Q: What does PBEsol+SOC give for Ta2MoSiC4 (space group No. 156)?
A: The computed band gap is 0.00 eV.

Q: What does PBEsol give for ordered Ga0.4Al0.6P (space group No. 8)?
A: The computed minimum direct band gap is 1.933 eV.

Task: estimate the SOGGA result for IrAu3 (space group No. 221).
Answer: frequency of the lowest Γ-point optical mode (negative values denote imaginary frequencies) 102.9 cm⁻¹

Q: What does PBEsol give for ZrSi2O6 (space group No. 21) (under an applied pressure of 5 GPa)?
A: The effective mass of electrons is 0.58 m₀.

Task: estimate the rigid-ion Morse (force field) result for GeO2 (space group No. 61).
Answer: average volume per atom 9.7 Å³ per atom
Measurements on GeO2 (P42/mnm) find a volume of 9.26 Å³/atom (diffraction).

Task: estimate the rSCAN result for RbBrCl2 (space group No. 166) (-2% (0001) biaxial strain).
Answer: harmonic average of the effective mass of holes over crystal directions 2.141 m₀

Q: What does r2SCAN+D3(BJ) give for CH4N2Se (space group P21212)?
A: The average volume per atom is 11.5 Å³ per atom.

Q: What does PBEsol give for CuCdGaS3 (space group No. 8) (57% unlike-species pairs, P1 ordering)?
A: The maximum zone-centre phonon frequency ω_max of the modelled cell is 362.6 cm⁻¹ and the energy per atom referenced to the Cm atomic arrangement is 13.26 meV atom⁻¹.

Q: What does PBEsol give for FePd2Rh (space group No. 119)?
A: The volumetric mass density is 11.28 g/cm^3, the mean nearest-neighbour (NN) spacing is 2.677 Å, the cell parameter a is 3.818 Å, the cell parameter along the c axis is 7.506 Å and the mean Pd-site bond distance (CN = 12) is 2.685 Å.

Task: estimate the PBEsol+DMFT result for Cr6CSe2 (space group C2/m).
Answer: largest lasting magnetic moment of any d shell in the paramagnetic regime 0.455 μ_B, maximum instantaneous local moment of a d shell 2.020 μ_B and ratio of the quasiparticle effective mass to the band mass 1.395

Q: What does rev-vdW-DF2 give for NiRe2O8 (space group No. 147) (moments aligned in the same direction)?
A: The average volume per atom is 15.5 Å³ per atom.

Task: estimate the MACE-MPA-0 (machine-learned potential) result for Al3AuO6 (space group No. 2).
Answer: G_Hill 74.35 GPa, VRH Young's modulus 194.1 GPa, polycrystalline Poisson's ratio ν (Hill average) 0.305, longitudinal wave velocity of the polycrystalline aggregate 6.680 km/s, transverse wave speed c_T in a polycrystalline solid 3.538 km/s and θ_D^el 538.5 K

Task: estimate the PET-MAD-S 1.6 (machine-learned potential) result for Mg2Fe2Ge2N (space group No. 12) (+1.5% (010) biaxial strain).
Answer: ΔE vs. the undeformed cell 2.431 meV atom⁻¹ and mean in-plane stress σ_∥ (positive = tensile) 1.898 GPa

Q: What does r2SCANh give for ordered Ga0.2Al0.8P0.2As0.8 (space group No. 44)?
A: The computed band gap is 2.19 eV.

Task: estimate the PET-OMAD-S (machine-learned potential) result for Mg3La4Ge (space group No. 123).
Answer: G_Hill 13.82 GPa, VRH Young's modulus 37.13 GPa, single-crystal elastic constant C11 50.78 GPa, single-crystal elastic constant C12 44.89 GPa, single-crystal elastic constant C13 33.23 GPa and single-crystal elastic constant C33 40.78 GPa

Q: What does LDA give for Pd6PTe2 (space group I4mm)?
A: The computed band gap is 0.00 eV.